DFT results

| formula | symmetry | case | method | remark | result | lab value |
|---|---|---|---|---|---|---|
| GeTeO4 | Cmmm | at 5 GPa | MS2 | - | mh* (harmonic average over directions) 0.544 m₀ | - |
| Cs2PtC2 | No. 164 | - | DFT (LDA) | without LO-TO splitting | top zone-centre optical mode 1821 cm⁻¹ | highest zone-centre phonon = 1835 cm⁻¹ (powder, Raman) |
| Rb2GeS3 | No. 12 | +1% (100) biaxial strain | DFT-PBE | - | unit-cell parameter a 13.78 Å; lattice parameter b 7.072 Å; c-axis lattice parameter 9.980 Å; ρ 2.869 g/cm³; average nearest-neighbor distance ⟨dNN⟩ 2.607 Å; shortest S–neighbor distance in the first coordination shell 2.187 Å | - |
| LiBSe2 | No. 156 | +1.5% (0001) biaxial strain | r2SCAN0 | - | calculated band gap Eg 1.56 eV | - |
| LiBiPb2O6 | No. 146 | -1.5% (0001) biaxial strain, out-of-plane dimension fixed | HSE06@PBE | doubtful: the step to a band edge, which was taken from another method's bands, may not hold here | calculated band gap Eg 1.43 eV | - |
| SnReS3Se | No. 156 | +1.5% (0001) biaxial strain | PBE+D3(BJ) | - | mean atomic volume 20.7 Å³ per atom | - |
| LaFeAl2O6 | No. 123 | - | DFT (r2SCAN) | not the ground state | ρ 5.663 g/cm³; average nearest-neighbor distance ⟨dNN⟩ 1.981 Å; unit-cell parameter a 3.706 Å; c-axis lattice parameter 7.361 Å; mean bond length between the Fe site and its 12 nearest neighbours 2.578 Å | - |
| Pb2OS | No. 115 | - | HSE06@PBE | - | calculated smallest direct gap 1.101 eV | - |
| Mg2ZnO3 | P-3m1 | -0.8% uniaxial strain along [1-100] | GLLB-SC | - | effective mass of electrons 0.39 m₀ | - |
| BaSnHf2O6 | No. 123 | - | DFT (r2SCAN) | - | mean atomic volume 14.1 Å³ per atom | - |
| Ge2SiN4 | No. 9 | -1.5% (001) biaxial strain | PBE+D3(BJ) | - | effective mass of electrons 0.31 m₀ | - |
| ordered Sb2Se0.5Te2.5 | No. 1 | -0.5% (010) biaxial strain | r2SCAN+D3(BJ) | - | strain energy 0.296 meV atom⁻¹; average in-plane normal stress (+ tensile, − compressive) -0.281 GPa | - |
| Ruddlesden–Popper LiLaTiO4 | - | -0.75% (001) biaxial strain | DFT-PBE | - | strain energy 0.643 meV atom⁻¹; average in-plane normal stress (+ tensile, − compressive) -1.040 GPa | - |
| Cs2Cu2TiSe4 | No. 132 | - | DFT-PBEsol | - | mean atomic volume 26.4 Å³ per atom | volume = 27.08 Å³/atom (153 K, diffraction) |
| wurtzite InP | P63mc | +1.2% uniaxial strain along [0001] | DFT-PBEsol | - | strain energy 1.281 meV atom⁻¹; stress along the uniaxial loading direction (positive for tension) 1.378 GPa | - |
| MoSSe | No. 187 | - | optB86b-vdW | - | calculated band gap Eg 0.58 eV | MoSSe (P3m1): optical gap = 1.78 eV (film, 1 layer, 0 K, photoluminescence of the neutral exciton) |
| TiPtSe2Te2 | - | 2D form | DFT (r2SCAN) | - | density of states within about 0.2 eV of the Fermi energy 0.233 states/eV per atom | - |
| ordered Ga1.5Al0.5O3 | No. 8 | +2% (001) biaxial strain | DFT-PBE | - | mean atomic volume 10.9 Å³ per atom | - |
| Ca3AsCl3 | No. 221 | - | DFT-PBEsol | - | total (electronic + ionic) dielectric constant 10.7 | - |
| Zr2TiSiO8 | No. 82 | - | DFT-PBE | - | calculated smallest direct gap 3.391 eV | - |
| Pt2Ni3Ge2Si3 | P3m1 | at 12 GPa | DFT-PBEsol | - | mean atomic volume 13.9 Å³ per atom | - |
| Cd6HgSeTe6 | No. 8 | - | DFT (r2SCAN) | - | effective mass of electrons 0.07 m₀ | - |
| tin | No. 206 | - | GFN1-xTB (tight binding) | - | E − E(P63/mmc) 40.17 meV atom⁻¹ | - |
| ordered Ga0.5Al0.5N | No. 160 | +3% (0001) biaxial strain | GW (G0W0@PBE) | - | calculated band gap Eg 3.36 eV | - |
| Sr2TiRuO6 | P4/mmm | - | DFT-PBE | doubtful | magnetic moment 0.07 μB per atom | - |
| Ru4GeSi3 | R3 | - | DFT-PBEsol | - | stiffness matrix element C33 399.6 GPa; stiffness matrix element C44 96.10 GPa; polycrystalline Poisson's ratio ν (Hill average) 0.296; polycrystalline longitudinal elastic wave velocity vl 6.400 km/s; polycrystalline transverse sound velocity 3.447 km/s; Debye characteristic temperature from elastic data 484.8 K | - |
| PbHgSe2 | P3m1 | - | DFT-PBE | doubtful: it includes the strain energy of another functional's geometry | ΔHf -0.26 eV per atom | - |
| titanium diselenide | - | 2D form, under an in-plane biaxial strain of -0.5% | GFN1-xTB (tight binding) | - | strain energy 0.289 meV atom⁻¹; mean in-plane stress (σxx + σyy)/2 (negative in compression) -0.200 N/m | - |
| SiGe | R-3m | +1% biaxial strain in the (10-10) plane | DFT (LDA) | - | strain energy 2.411 meV atom⁻¹; average in-plane normal stress (+ tensile, − compressive) 1.826 GPa | - |
| Bi4PO4I | C2/m | - | hybrid DFT (HSE06) | - | calculated smallest direct gap 1.026 eV | - |
| ordered Cd0.5Zn0.5Te | No. 160 | -1.5% (0001) biaxial strain | DFT (LDA) | - | lowest optical-branch frequency at the BZ center (negative for an imaginary mode) 33.43 cm⁻¹ | - |
| double perovskite Ba2MgOsO6 | - | at p = 3 GPa | HSEsol | - | calculated band gap Eg 0.00 eV | - |